First-principles data

We ran HSE03 on a sheet of rhombohedral Bi2S3 (R-3m) (1 layer) and found that its theoretical Eg is 1.59 eV. As measured, bulk Bi2S3 (orthorhombic, Pnma) has a band gap of 1.25 eV.
We ran HSE06+D3(BJ) on a sheet of rhombohedral BiI3 (2 layers) and found that its theoretical Eg is 3.14 eV. Measurements on BiI3 (6-layer polytype, R-3) find a band gap of 2.8 eV (film, 1 layer, scanning tunnelling spectroscopy).
When tetragonal Mn2FeNi (P4/mmm) is calculated with LDA, the theoretical Eg is 0.00 eV.
When zincblende ZnS is calculated with PBEsol, the theoretical Eg is 2.10 eV. As measured, it has a band gap of 3.6 eV (sphalerite, at Γ).
We ran BLYP on a sheet of Hf4Se3S5 (Cm) (2 layers) and found that its theoretical Eg is 0.68 eV.
We ran PBE+D3(BJ) on a sheet of SnGeBi4Te8 (Cm) (2 layers) and found that its theoretical Eg is 0.00 eV.
We ran LDA on the (110) surface of zinc-blende ZnSe (F-43m) (6.1 Å film) and found that its theoretical Eg is 1.76 eV. When bulk ZnSe (zincblende, F-43m) is measured, the band gap is 2.82 eV (direct).
We ran PBE on the (1 0 0) surface plane of monoclinic AlPb (C2/m) (15.8 Å film) and found that its theoretical Eg is 0.00 eV.
We ran MS2 on the (11-20) surface of InGaTe2 (R-3m) (8.3 Å film) and found that its theoretical Eg is 0.00 eV.
We ran HSE06@PBE on the (11-20) surface of Zn2SSe (P3m1) (7.8 Å film) and found that its theoretical Eg is 3.50 eV.
We ran HSE06@PBE on the (0 0 1) surface plane of B1 LiF (16.0 Å film) and found that its theoretical Eg is 8.72 eV. Experimentally, bulk LiF (NaCl structure, Fm-3m) has a band gap of 13.6 eV.
When the (0 1 0) surface plane of orthorhombic HfTiSi4 (Amm2) (3.6 Å film) is calculated with optB88-vdW, the theoretical Eg is 0.00 eV.
When the (11-20) surface plane of hexagonal VN (P63mc) (5.9 Å film) is calculated with PBE (remark: doubtful: the gap is so narrow that the bands may be crossed or inverted), the theoretical Eg is 0.02 eV. As measured, bulk VN (NaCl type, Fm-3m) has a band gap of 0 eV (a metal, no gap).
When the (11-20) surface of MgZn4SSe4 (R3m) (8.1 Å film) is calculated with BLYP, the theoretical Eg is 2.33 eV.
When a sheet of rhombohedral MoS2 (1 layer) is calculated with LDA, the theoretical Eg is 1.66 eV.
We ran PBE0@PBE on the (0 1 0) surface plane of β-Li5AlO4 (12.8 Å film) and found that its theoretical Eg is 5.39 eV.